DFT results

At the HSE06 hybrid DFT level, Hf3NbN3 [R3m, #160] shows a formation energy from the elements of -1.33 eV per atom.

According to r2SCAN meta-GGA, InZnGa6 [P4/mmm, #123] (remark: without LO-TO splitting) has a highest optical phonon frequency at Γ of 155 cm^-1.

At the r2SCAN meta-GGA level, In3Al2P3Sb2 [R3m, #160] shows a formation energy from the elements of -0.32 eV per atom.

According to r2SCAN meta-GGA, rutile stannic oxide (-1.5% uniaxial strain along [110]) (remark: without LO-TO splitting) has a highest optical phonon frequency at Γ of 782 cm^-1. Measurements on unstrained SnO2 (rutile (cassiterite), P42/mnm) find a highest zone-centre phonon of 773 cm⁻¹ (Raman).

According to r2SCAN meta-GGA, Ta2NbSi3C6 [P3m1, #156] has a formation energy from the elements of -0.06 eV per atom.

According to r2SCAN meta-GGA, Pt6SiGe3 [C2/m] (+1.6% uniaxial strain along [100], other dimensions held) (remark: without LO-TO splitting) has a highest optical phonon frequency at Γ of 270 cm^-1.

At the DFT (PBEsol) level, PbGe2Si5 [Cm, #8] shows a volume of 22.7 A^3/atom.

At the r²SCAN+rVV10 level, Zn3ScS4 [Cmmm] shows a theoretical band gap of 0.00 eV.

According to HSE06 hybrid DFT, LaCu3Si [P4mm, #99] has a D(E) averaged from about 0.2 eV below to about 0.2 eV above E_F of 0.517 states/eV per atom.

According to DFT (PBEsol), Fe2Ni2Tl [R-3m, #166] has a magnetization M of 1.23 Bohr magnetons per atom.

At the r2SCAN meta-GGA level, ZnHgSn2As4 [I-4, #82] shows a formation energy from the elements of -0.15 eV per atom.

At the r2SCAN meta-GGA level, SrCa2N2 [P-3m1, #164] shows a formation energy from the elements of -0.85 eV per atom.